KNaSO4 (P3m1): theory against experiment

Volume: calculated: r²SCAN+rVV10 13.46 Å³/atom; DFT-HSE06 14.23 Å³/atom; DFT-r2SCAN 13.79 Å³/atom | lab: 13.96 Å³/atom (diffraction)